Simulation summary

According to DFT (PBEsol), MgGa2HfO6 [R3] (-1.2% uniaxial strain along [11-20]) has a mean atomic volume of 10.5 Å³/atom.
According to DFT (PBEsol), trigonal Ca1 I1 N1 Sr1 [P-3m1, no. 164] (-1% (0001) biaxial strain) has a mean atomic volume of 23.6 Å³/atom.
At the hybrid DFT (HSE06) level, rock-salt TaC [Fm-3m] (-1.6% biaxial strain in the (110) plane) shows a mean atomic volume of 10.8 Å³/atom. Measurements on unstrained TaC (Fm-3m) find a volume of 11.04 Å³/atom (diffraction).
At the DFT (r2SCAN) level, trigonal ordered CsLaS0.5Se1.5 [P3m1, no. 156] (-0.75% (0001) biaxial strain) shows a mean atomic volume of 35.1 Å³/atom.